DFT results

r2SCAN gives SrFe2AsP [I4mm] an E_form of -0.7 eV/atom.
r2SCAN predicts that Sc₃HfGeSi₇ [Pmm2, No. 25] has an E_form of -0.5 eV/atom.
r²SCAN+rVV10 gives KPbInCl6 [P-31c] an E_form of -1.6 eV/atom.
r²SCAN+rVV10 predicts that CoS [P4/nmm] has an E_form of -0.4 eV/atom. Measurements on CoS (α) find a formation enthalpy of -19.8 kcal/mol, or -0.429 eV/atom (298 K).
r2SCAN predicts that TiNiIn [P63/mmc] has an E_form of -0.3 eV/atom.
r²SCAN+rVV10 predicts that Y2Br2F [C2/m] has an E_form of -2.4 eV/atom.
r2SCAN gives Pd₂AuSn [Fm3̄m, No. 225] an E_form of -0.4 eV/atom.
r2SCAN predicts that MnPt₃ [P6₃/mmc, No. 194] has an E_form of -0.4 eV/atom.
r2SCAN predicts that Ho₅ErN₆ [C2/m, No. 12] has an E_form of -2.0 eV/atom.
r2SCAN gives ZnTeF6 [R-3] an E_form of -2.3 eV/atom.
r2SCAN predicts that Sc₂Ta₄C₃P₃ [C2/c, No. 15] has an E_form of -1.0 eV/atom.
r2SCAN predicts that Mg₂InNbO₆ [R3, No. 146] has an E_form of -2.7 eV/atom.
r2SCAN predicts that SrFeAl₁₁ [C2/m, No. 12] has an E_form of -0.1 eV/atom.
r²SCAN+U+rVV10 gives PbMnBr6 [P-31m] an E_form of -0.7 eV/atom.
r2SCAN gives Mg₈Rh₂Cu [C2/m, No. 12] an E_form of -0.2 eV/atom.
r2SCAN gives Mg₈PdZn₂ [C2/m, No. 12] an E_form of -0.2 eV/atom.
r2SCAN gives Ta₁₄Pt [P4₂/mnm, No. 136] an E_form of -0.1 eV/atom.
r2SCAN gives Sc₁₂Ni₆Bi [Im3̄, No. 204] an E_form of -0.4 eV/atom.
r²SCAN+rVV10 gives CdAsCl [P2₁/m, No. 11] an E_form of -0.7 eV/atom.
r2SCAN predicts that Ca2Zn2Sn [Cmmm] has an E_form of -0.5 eV/atom.
r2SCAN gives LaMg₃Pd₂ [P6/mmm, No. 191] an E_form of -0.6 eV/atom.
r2SCAN predicts that SmGa₆ [P4/nbm, No. 125] has an E_form of -0.4 eV/atom.
r2SCAN predicts that Ca₂AgSi₂ [C2/m, No. 12] has an E_form of -0.5 eV/atom.
r²SCAN+rVV10 gives K₂SrInAs₂ [Pmc2₁, No. 26] an E_form of -0.8 eV/atom.
r2SCAN predicts that Ti₃GaC [P4/mbm, No. 127] has an E_form of -0.7 eV/atom.
r2SCAN predicts that MgPt₂Ga [I4/mmm, No. 139] has an E_form of -0.8 eV/atom.
r²SCAN+rVV10 gives Ca6Br5Cl7 [Amm2] an E_form of -2.6 eV/atom.
r²SCAN+rVV10 gives FeTaTe2 [P21/c] an E_form of -0.3 eV/atom.
r2SCAN predicts that Sc3Ni8Rh [R3m] has an E_form of -0.4 eV/atom.
r2SCAN gives ZrZn₂Ga [P4/mmm, No. 123] an E_form of -0.5 eV/atom.
r2SCAN predicts that Nb₈Co₂PdSb₄ [I4̄2m, No. 121] has an E_form of -0.3 eV/atom.
r2SCAN predicts that B2 ScIr [Pm3̄m, No. 221] has an E_form of -1.1 eV/atom. As measured, it has a formation enthalpy of -179.4 kJ/mol (powder, direct synthesis calorimetry).